Calculated properties

NaRhF₆ (space group No. 148); PBEsol+DMFT; largest persistent d-electron local moment in the paramagnet: 1.678 μB; largest instantaneous d-shell magnetic moment: 2.038 μB
MgHgBeS₃ (space group No. 156); GW (G₀W₀@PBE); theoretical VBM–CBM gap: 2.14 eV
Hf₃VS₈ (space group No. 166); DFT (PBEsol); DOS within ~0.4 eV of EF: 0.335 states/eV per atom; spin polarization near EF: 74.60 %; largest on-site spin moment: 0.996 μB
Ca3SiO (space group Imma), -1.5% biaxial strain in the (010) plane; DFT (PBEsol); theoretical VBM–CBM gap: 0.00 eV; vs measured: unstrained Ca3SiO (Imma): band gap 0.87 eV (powder, diffuse reflectance)
Ti₆IrPt (space group No. 200); rSCAN (remark: doubtful: it includes the strain energy of another functional's geometry); ΔHf: -0.66 eV atom⁻¹
Ba₄BiI₅ (space group No. 71), +3.38% shear deformation between [010] and [001]; GW (G₀W₀@r2SCAN); theoretical minimum direct energy gap: 2.466 eV
IrNi₃Cu₃ (space group No. 107); DFT (PBEsol) (remark: doubtful); net spin moment: 0.23 Bohr magnetons per atom
Fe₃Si₂ (space group No. 166), under biaxial strain of -2.25% in the (0001) plane, other dimensions fixed; DFT (PBEsol); ⟨dNN⟩: 2.344 angstrom; shortest bond length from Si to its first coordination sphere: 2.339 angstrom; maximum distance from Si to its first-shell neighbors: 2.439 angstrom